AlCaO₅Ta in C2/c, No. 15 by r²SCAN -> atomic volume 12.6 Å³/atom [lab value: AlCaO5Ta (P21/c): volume 12.47 Å³/atom (170 K, diffraction)]
Ba₄Ga₂Pt in P-3m1, No. 164 by r²SCAN -> atomic volume 42.3 Å³/atom
FeB-type MnB in Pnma by r²SCAN -> atomic volume 8.3 Å³/atom [lab value: volume 8.59 Å³/atom (300 K, diffraction)]
F₃H₂NZn₂ in Cm, No. 8 by GGA-PBEsol -> atomic volume 11.9 Å³/atom
Bi₂Br₂CdSe₃ in C2/m, No. 12 by r²SCAN -> atomic volume 32.2 Å³/atom
rhombohedral mercury, nonmagnetic calculation by r2SCAN+D4 -> atomic volume 25.7 Å³/atom [lab value: Hg (R-3m): volume 23.35 Å³/atom (diffraction)]
Li4BaSb2 in R-3m by r²SCAN -> atomic volume 24.9 Å³/atom
Cl₂ILi in R-3m, No. 166 by r2SCAN+D4 -> atomic volume 26.8 Å³/atom
α-germanium selenide in Pnma, No. 62 by vdW-DF-cx -> atomic volume 22.4 Å³/atom [lab value: volume 22.57 Å³/atom (diffraction)]
CaCo₂Y₄ in P-3m1, No. 164 by r²SCAN -> atomic volume 28.9 Å³/atom
Mg₄Pd₃Rh in Im-3m, No. 229 by r²SCAN -> atomic volume 15.3 Å³/atom
I₆Ra₂Sr in Immm, No. 71 by r2SCAN+rVV10 -> atomic volume 47.2 Å³/atom
MoNP in P3m1, No. 156 by r²SCAN -> atomic volume 12.3 Å³/atom
O₉Se₄Zn₂ in P-1, No. 2 by r2SCAN+rVV10 -> atomic volume 13.9 Å³/atom
AlB₂Li in R-3m, No. 166 by r²SCAN -> atomic volume 10.9 Å³/atom
ClHNa₆Se₂ in Fm-3m, No. 225 by r2SCAN+rVV10 -> atomic volume 21.0 Å³/atom